Computed values

Calculations on Cu1 Ir1 Mo2 (Pmm2) with WC yield a calculated energy band gap of 0.00 eV.
In experiments on BN (hexagonal, P63/mmc), the band gap is 5.95 eV (single crystal, direct, estimated from experiment). Calculations on w-boron nitride (P63mc) with GGA-PBE yield a calculated energy band gap of 5.22 eV.
Experiment gives FeP2 (Pnnm) a band gap of 0.37 eV. Calculations on marcasite-type FeP2 (Pnnm) with HSEsol (remark: doubtful: the k-points may have missed a band edge, or a crossing of bands) yield a calculated energy band gap of 1.59 eV.
With r²SCAN, we obtain for Nb1 W2 (P-3m1) a calculated energy band gap of 0.00 eV.
In the lab, unstrained Al2 Lu1 (C15 (Cu2Mg type), Fd-3m) shows a band gap of 0 eV (a metal, no gap). Calculations on Al2 Lu1 (Fd-3m) (on the lattice of LaAl2) with GGA-PBEsol yield a calculated energy band gap of 0.00 eV.
Calculations on Al2BP3 (I-4m2) (+0.5% uniaxial strain along [100]) with LDA yield a calculated energy band gap of 0.70 eV.
Calculations on antifluorite Li2Te (Fm-3m) (+1.2% uniaxial strain along [111]) with GW (G0W0 from PBE) yield a calculated energy band gap of 3.61 eV.
With rSCAN, we obtain for L12 PdPt3 a calculated energy band gap of 0.00 eV.
With GW (G0W0 from PBE), we obtain for KH (potassium hydride) (Fm-3m) a calculated energy band gap of 5.95 eV.
As measured, unstrained InP (sphalerite, F-43m) has a band gap of 1.35 eV (at Γ). With GW (G0W0 from PBE), we obtain for zinc-blende InP (F-43m) (+2.4% uniaxial strain along [111]) a calculated energy band gap of 0.99 eV.
Experimentally, unstrained RuO2 (P42/mnm) has a band gap of 0 eV (a metal, no gap). With WC, we obtain for rutile ruthenia (+0.5% uniaxial strain along [001]) a calculated energy band gap of 0.00 eV.
With PW91, we obtain for As1 K1 Zn1 (P63/mmc) (+1.5% uniaxial strain along [0001], other dimensions held) a calculated energy band gap of 0.38 eV.
Calculations on Al1 B1 N2 (P3m1) (-2.25% uniaxial strain along [1-100], other dimensions held) with GW (G0W0 from PBE) yield a calculated energy band gap of 5.40 eV.
Experiment gives unstrained SiO2 (quartz, P3121) a band gap of 9.0 eV (approximate). With PBE+D3, we obtain for quartz (silicon(IV) oxide) (P3121) (+3% biaxial strain in the (0001) plane, other dimensions held) a calculated energy band gap of 5.60 eV.
Calculations on Al1 Cu1 Hf2 (Fm-3m) with GGA-PBEsol yield a calculated energy band gap of 0.00 eV.
In experiments on ZnTe (F-43m), the band gap is 2.26 eV. With GGA-PBE, we obtain for ZnTe (zinc telluride) a calculated energy band gap of 1.34 eV.
With LDA, we obtain for Pt1 Si1 Zr1 (F-43m) a calculated energy band gap of 1.43 eV.
In experiments on unstrained ZnO (zinc blende, F-43m), the band gap is 3.27 eV. With HSE06@PBE, we obtain for zinc-blende ZnO (+1.5% biaxial strain in the (001) plane, other dimensions held) a calculated energy band gap of 2.35 eV.
Calculations on hexagonal trisodium phosphide (P63/mmc) (-2% biaxial strain in the (0001) plane) with GGA-PBEsol yield a calculated energy band gap of 0.50 eV.
With GGA-PBEsol, we obtain for Ni2 Pt1 Ti1 (Fm-3m) a calculated energy band gap of 0.00 eV.
With GGA-PBEsol, we obtain for MoSi2-type Ti2Pd (I4/mmm) (+0.75% biaxial strain in the (001) plane) a calculated energy band gap of 0.00 eV.
Calculations on Cu1 Li2 Pb1 (F-43m) with r²SCAN yield a calculated energy band gap of 0.00 eV.
When unstrained Mg2SiO4 (forsterite, Pnma) is measured, the band gap is 7.8 eV. With HSE06@PBE, we obtain for Mg2SiO4 (Fd-3m) (+2.4% uniaxial strain along [001]) a calculated energy band gap of 6.76 eV.
As measured, unstrained TaB2 (P6/mmm) has a band gap of 0 eV (metallic, no gap). Calculations on TaB2 (tantalum diboride) (P6/mmm) (on the lattice of HfB2) with GGA-PBE yield a calculated energy band gap of 0.00 eV.